Calculated properties

GeBi3SbS7 [P3m1] was studied in r2SCAN+rVV10 (remark: doubtful), where its hole mass (harmonic mean over directions) equals 0.424 m_e. HfTiW2Mo2 [Imm2] was studied in PET-MAD-S 1.6 (machine-learned potential), where its bulk modulus equals 176 GPa. phosphorus triiodide [R-3, No. 148] (-0.5% uniaxial strain along [1-100]) was studied in r2SCAN+D3(BJ), where its calculated band gap equals 2.1 eV. Cd4GeS3Te2 [I4mm, No. 107] was studied in DFT-LDA, where its energy of formation equals -0.4 eV per atom. RbW2O6 [Fd-3m, No. 227] (+1.6% biaxial strain in the (001) plane) was studied in DFT-LDA, where its density equals 6.665 g/cm³, its mean distance to the nearest neighbour equals 2.062 Å, its shortest distance from O to its first shell of neighbours equals 1.917 Å, its longest distance from O to its first shell of neighbours equals 1.938 Å and its strain normal to the (001) plane equals -1.203 %. Within HSE06@PBE, CdHg5S6 [C2, No. 5] is found to have a calculated smallest direct gap of 2.089 eV. LaHfNO2 [Pmma, No. 51] was studied in GGA-PBEsol, where its volume equals 14 Å³ per atom. Within GGA-PBE, YIn2AlN4 [I4/mmm, No. 139] (at 2 GPa) is found to have a calculated smallest direct gap of 0.576 eV. Within r2SCAN meta-GGA, Ruddlesden-Popper Sr2ZrO4 (+0.5% uniaxial strain along [110]) is found to have a calculated smallest direct gap of 3.875 eV. Within AM05, MgCd2ZnO4 [P3m1, No. 156] (-1.5% biaxial strain in the (11-20) plane) is found to have a hole mass (harmonic mean over directions) of 0.339 m_e. ordered Ge1.5Si1.5N4 [R3, No. 146] (-1.2% uniaxial strain along [0001]) was studied in MACE-MPA-0 (machine-learned potential), where its energy relative to the unstrained cell equals 1.853 meV/atom and its uniaxial stress, positive in tension equals -4.682 GPa. PdPtGeSi [Pm, No. 6] was studied in GGA-PBEsol, where its volume equals 15 Å³ per atom. Within PBE+D4, In4TeSe2S [P3m1, No. 156] (P3m1 order with 0% unlike pairs) is found to have a volume of 30 Å³ per atom. Sc2MoN2O2 [P-6m2, No. 187] was studied in PET-OMat-S (machine-learned potential), where its volume equals 12 Å³ per atom. Within DFT-LDA, Li2TaSbO6 [R3, No. 146] is found to have a mean electron mass of 0.71 electron masses. Within WC, Na2TaNbO6 [R3, No. 146] (at 4 GPa) (remark: doubtful) is found to have a hole mass (harmonic mean over directions) of 4.787 m_e. Within RPBE, Bi2ScFeO6 [Cm, No. 8] is found to have a calculated band gap of 0.9 eV. Within HSE06@PBE, Sn2Ge2SSe3 [Pm, No. 6] (+3% biaxial strain in the (001) plane) is found to have a calculated band gap of 1.4 eV. Ag2Cl3 [R-3c, No. 167] was studied in r2SCAN meta-GGA, where its density of states within about 0.2 eV of the Fermi level equals 1.066 states/eV per atom. As measured, TiNi (P21/m) at ambient pressure has a volume of 13.73 Å³/atom (diffraction). nitinol [P-6m2, No. 187] (at 7.5 GPa) was studied in GGA-PBEsol, where its volume equals 13 Å³ per atom. Within GFN1-xTB (tight binding), ordered Sn0.25Si0.75 [Cmcm, No. 63] is found to have a bulk modulus of 80 GPa. L12 ScIr3 (on the lattice of ScPt3) was studied in GGA-PBE, where its calculated band gap equals 0.0 eV. Within r2SCAN meta-GGA, ordered ZrSi0.5Ge0.5 [Pmmm, No. 47] (on the lattice of Ti2SiGe) (remark: doubtful) is found to have a density of states at the Fermi level of 0.344 states/eV per atom. ordered Hf0.5Zr0.5O2 [P-4m2, No. 115] (+1.6% biaxial strain in the (001) plane, other dimensions held) was studied in GGA-PBE, where its mean distance to the nearest neighbour equals 2.085 Å, its shortest distance from Hf to its first shell of neighbours equals 2.080 Å and its longest distance from Hf to its first shell of neighbours equals 2.080 Å. Sr3Mn6Si2 [I-42m, No. 121] was studied in GGA-PBE, where its energy of formation equals 0.1 eV per atom. Pb2WMoO8 [I-4] (+1.5% biaxial strain in the (100) plane) was studied in GGA-PBE, where its volume equals 16 Å³ per atom. Within GGA-PBE, PrCr4Al8 [I4/mmm, No. 139] is found to have an energy of formation of -0.2 eV per atom. karrooite (MgTi2O5) [Cmcm] (+3% biaxial strain in the (001) plane, other dimensions held) was studied in GGA-PBE, where its energy relative to the unstrained cell equals 24.66 meV/atom and its mean in-plane stress, positive in tension equals 10.88 GPa. CsPbI2Br [Pmmm, No. 47] (started as P21/m) was studied in revPBE (remark: doubtful: it includes the strain energy of another functional's geometry), where its energy relative to the Pmmm structure equals -0.11 meV/atom. ZrTi6N7 [C2/m, No. 12] (-1.5% biaxial strain in the (001) plane) was studied in GGA-PBEsol, where its lattice constant a equals 9.839 Å, its lattice constant b equals 2.971 Å, its lattice constant c equals 9.125 Å, its density equals 5.957 g/cm³, its mean distance to the nearest neighbour equals 2.082 Å and its shortest distance from Zr to its first shell of neighbours equals 2.183 Å. CrN [I4/mmm] was studied in r2SCAN+rVV10, where its density of states within about 0.2 eV of the Fermi level equals 0.600 states/eV per atom and its mean Fermi velocity equals 3.292 10⁵ m/s. Within r2SCAN meta-GGA, LaZnSbSe [P4/nmm] is found to have a volume of 27 Å³ per atom.